DFT-HSE06 run on Cs2 Cu1 Nb1 Se4 (space group Fddd, #70) finished: calculated bandgap energy = 2.6 eV
PBE0 run on wurtzite cadmium monosulfide finished: shear modulus (isotropic average) = 18.5 GPa, orientation-averaged Young's modulus = 50.3 GPa, isotropic Poisson ratio ν = 0.360, single-crystal elastic constant C11 = 86.2 GPa, single-crystal elastic constant C12 = 50.3 GPa, single-crystal elastic constant C13 = 43.1 GPa [measured: shear modulus = 15 GPa, Young's modulus = 45 GPa, Poisson's ratio = 0.364 (isotropic average of measured elastic constants), C11 = 83.1 GPa (wurtzite), C12 = 52.1 GPa (hexagonal (6mm), single crystal), C13 = 51 GPa]
rVV10 run on Ge1 S3 Sn1 (space group P2_1/c, #14) finished: volume per atom = 25 Å^3/atom [measured: volume = 24.47 Å³/atom (diffraction)]
DFT-PBEsol run on MgBr2 (space group P-3m1) finished: formation energy from the elements = -1.5 eV atom⁻¹ [measured: formation enthalpy = -524.26 kJ/mol (single crystal, 298 K, solution calorimetry)]
revTPSS run on Au3 Y1 (space group Pmmn, #59) finished: formation energy from the elements = -0.7 eV atom⁻¹
r2SCAN+rVV10 run on rhodium monogermanide (space group Pnma, #62) finished: cohesion energy = 5.51 eV atom⁻¹
r2SCANh run on zinc-blende BeSe (space group F-43m) finished: calculated bandgap energy = 3.6 eV [measured: band gap = 4.0 eV]
DFT-PBEsol run on tarapacaite (dipotassium chromate) (remark: without LO-TO splitting) finished: highest optical phonon frequency at Γ = 958 cm-1